Formula	Symmetry	Case	lab value	Theory	Remark	Result
NiAgZr2	P4/mmm	-	-	DFT (r2SCAN)	doubtful: it includes the strain energy of another functional's geometry	formation energy per atom -0.14 eV/atom
beta-cristobalite silica	Fd-3m	uniaxial strain ∥ [001]: +2.4%	SiO2 (amorphous): electron mass = 0.5 m_e (film, tunnelling effective mass, thermally grown thin oxide, Fowler-Nordheim tunnelling)	PBE+D3(BJ)	-	electron effective mass m* 0.59 m0
NiCuCaP2	I-4m2	-	-	DFT (r2SCAN)	-	density of states within about 0.2 eV of the Fermi energy 0.244 states/eV per atom
SnSi5C4Ge2	P3m1	-	-	PET-OMAD-S (machine-learned potential)	-	lowest zone-centre optic mode frequency (negative when imaginary) 52.45 cm^-1
CoZrN2Cl	F222	+2.4% biaxial strain in the (001) plane	-	DFT (PBEsol)	-	cell parameter a 5.161 Å; b 5.372 Å; c-axis lattice parameter 10.82 Å; density ρ 4.731 g/cm³; mean nearest-neighbor separation 1.997 Å; shortest Co nearest-neighbour distance 1.774 Å
413 MAX phase AlTi4N3	-	-	a = 2.988, c = 23.372 Å (Rietveld refinement of neutron and X-ray powder diffraction), density = 4.76 g/cm³	DFT (PBE)	-	cell parameter a 2.995 Å; c-axis lattice parameter 23.46 Å; density ρ 4.745 g/cm³; mean nearest-neighbor separation 2.186 Å; shortest Al nearest-neighbour distance 2.835 Å; maximum first-shell Al–neighbour separation r_max 2.995 Å
GeSiS4	P-4m2	-	-	SevenNet-l3i5+D3(BJ) (machine-learned potential)	-	lowest zone-centre optic mode frequency (negative when imaginary) 37.86 cm^-1
HfZnCu2Se4	I-42m	-	-	DFT (r2SCAN)	-	density ρ 6.222 g/cm³; mean nearest-neighbor separation 2.443 Å; cell parameter a 5.716 Å; c-axis lattice parameter 11.22 Å; average nearest-neighbor distance at the 4-coordinate Hf site 2.528 Å
HfGeSi2O8	I-4m2	+2% (110) biaxial strain	-	HSE06@PBE	-	theoretical energy band gap 2.97 eV
Fe2SeTe	P4/nmm	uniaxial strain ∥ [110]: +1%	-	PBE+D3(BJ)	-	cell volume per atom 18.9 Å³ per atom
Pb8Se7Te	C2/m	-2% (100) biaxial strain	-	DFT (r2SCAN)	-	cell volume per atom 29.5 Å³ per atom
antiperovskite lithium oxychloride	-	+1.5% (111) biaxial strain	unstrained Li3OCl (antiperovskite, Pm-3m): a = 3.91 Å	DFT (PBEsol)	-	cell parameter a 3.872 Å; density ρ 2.067 g/cm³; mean nearest-neighbor separation 2.093 Å; shortest O nearest-neighbour distance 1.936 Å; maximum first-shell O–neighbour separation r_max 1.936 Å; lattice strain perpendicular to the (111) planes -0.601 %